Simulation summary

[rSCAN] NiCo3 in P-6m2: volume = 10.5 Å^3/atom
[GGA-PBEsol] GaHgTiMg in Pmmm: volume = 17.4 Å^3/atom
[PET-OMat-S (machine-learned potential)] A15 Nb3Si in Pm-3n, -2.4% biaxial strain in the (111) plane: volume = 16.4 Å^3/atom; vs lab value: unstrained Nb3Si (Pm-3m): volume 18.79 Å³/atom (diffraction)
[TPSS] MoV4Ti in F-43m: volume = 14.3 Å^3/atom
[r2SCAN meta-GGA] GaInNAs in Pmm2: volume = 18.8 Å^3/atom
[HSE06 hybrid DFT] Al2Ir in Fm-3m: volume = 16.7 Å^3/atom
[DFT-LDA] rock-salt InAs, at 4 GPa: volume = 20.9 Å^3/atom; vs lab value: InAs (F-43m) at ambient pressure: volume 27.79 Å³/atom (diffraction)
[GGA-PBEsol] Ag2Au8NbTa in P4/mmm, -1.5% uniaxial strain along [001]: volume = 16.9 Å^3/atom
[GGA-PBEsol] Ti3HfGe4 in Pmmm: volume = 16.3 Å^3/atom
[Stillinger-Weber (force field)] ZnCd5Se4Te2 in P3m1: volume = 28.7 Å^3/atom
[AM05] Na2InAlSe4 in I-4: volume = 28.6 Å^3/atom
[HSE06 hybrid DFT] CdCa2O3 in P-3m1: volume = 13.6 Å^3/atom
[r2SCAN meta-GGA] CdZnO2 in I41/amd, at 2.5 GPa: volume = 11.4 Å^3/atom
[HSE06 hybrid DFT] MgCaSi2P4 in I-4: volume = 21.2 Å^3/atom
[GGA-PBEsol] Pb4PdCa in Cmcm: volume = 26.9 Å^3/atom
[HSE06 hybrid DFT] MgHf2Pt4Zn in R-3m: volume = 16.7 Å^3/atom
[MACE-MPA-0 (machine-learned potential)] Sc2FeZn4Ge2 in I4/mmm: volume = 17.4 Å^3/atom
[GGA-PBEsol] Sn5SiN8 in R-3m: volume = 12.3 Å^3/atom
[GGA-PBEsol] Cr2Hf5N3 in R-3m: volume = 14.0 Å^3/atom
[rev-vdW-DF2] SnPt2S2Se4 in P3m1: volume = 21.6 Å^3/atom
[GGA-PBEsol] NiAg8 in I4/mmm, -1.5% biaxial strain in the (001) plane: volume = 15.8 Å^3/atom
[PET-OMat-S (machine-learned potential)] Hg2TeS in P4/mmm: volume = 25.8 Å^3/atom
[r2SCAN meta-GGA] Cd3Au4Hf2 in P-3m1: volume = 19.1 Å^3/atom
[PET-OMat-S (machine-learned potential)] Ni7Fe6V in P4/mmm: volume = 11.3 Å^3/atom